{"compound": "V6Cu2CO", "space_group": "P4/mmm", "system": "(001) plane strained biaxially by +3%", "method": "PET-OMAD-S (machine-learned potential)", "elastic strain energy [meV/atom]": 24.81, "avg. in-plane stress (+ = tension) [GPa]": 10.92}
{"compound": "MgZn2O3", "space_group": "P3m1", "method": "DFT-r2SCAN", "elastic stiffness c33 [GPa]": 237.0, "elastic stiffness c44 [GPa]": 37.88}
{"compound": "Sr2Ti2Sb2OF2", "space_group": "I4/mmm", "system": "(001) plane strained biaxially by +1%", "method": "DFT-PBE", "density of states within about 0.2 eV of the Fermi energy [states/eV per atom]": 0.406, "elastic strain energy [meV/atom]": 1.672, "avg. in-plane stress (+ = tension) [GPa]": 1.413}
{"compound": "AuCuO2", "space_group": "R-3m", "method": "DFT-r2SCAN", "density of states within about 0.2 eV of the Fermi energy [states/eV per atom]": 0.459, "average band velocity magnitude at EF [10⁵ m/s]": 3.436}
{"compound": "RuCo", "space_group": "P3m1", "method": "SevenNet-l3i5 (machine-learned potential)", "volume per atom [Å³/atom]": 12.6}
{"compound": "gallium nitride (GaN)", "system": "at 2.5 GPa", "method": "GFN1-xTB (tight binding)", "minimum optical phonon frequency ω_min at the Γ point (imaginary modes negative) [cm-1]": 96.29}
{"compound": "rock-salt MgSe", "space_group": "Fm-3m", "system": "+2.4% biaxial strain in the (111) plane", "method": "DFT-PBE", "elastic strain energy [meV/atom]": 9.227, "avg. in-plane stress (+ = tension) [GPa]": 2.858}
{"compound": "W5Mo2", "space_group": "I4/mmm", "system": "(001) plane strained biaxially by +2.4%", "method": "EAM (force field)", "volume per atom [Å³/atom]": 16.4}
{"compound": "ordered ZnSe0.25Te0.75", "space_group": "I-42m", "method": "Stillinger-Weber (force field)", "elastic stiffness c44 [GPa]": 30.37, "Poisson's ratio (Voigt–Reuss–Hill average)": 0.324, "longitudinal acoustic velocity (polycrystalline average) [km s⁻¹]": 4.212, "vt (polycrystal) [km s⁻¹]": 2.150, "ΘD (elastic) [K]": 239.4}
{"compound": "ordered InAs0.5Sb0.5", "space_group": "C222", "method": "LDA+SOC", "calculated electronic band gap [eV]": 0.00, "experiment": "InAs0.5Sb0.5 (alloy, zinc blende, F-43m): band gap 0.11 eV (film, 5 K, magneto-infrared transmission)"}
{"compound": "Zn2GeSiN4", "space_group": "Pc", "method": "PET-OMat-S (machine-learned potential)", "remark": "without LO-TO splitting", "highest optical phonon frequency at Γ [cm-1]": 839}
{"compound": "GaB4N3P2", "space_group": "R3m", "system": "(0001) plane strained biaxially by +2%", "method": "DFT-PBEsol", "calculated smallest direct gap [eV]": 0.873}